Computed values

hexagonal SnNi2Sc in P63/mmc | DFT-r2SCAN | cell volume per atom 16 A^3/atom; vs expt.: SnNi2Sc (Fm-3m): volume 15.10 Å³/atom (diffraction)
monoclinic MnGeSe3 in P21/m | DFT-HSE06 | calculated bandgap 0.0 eV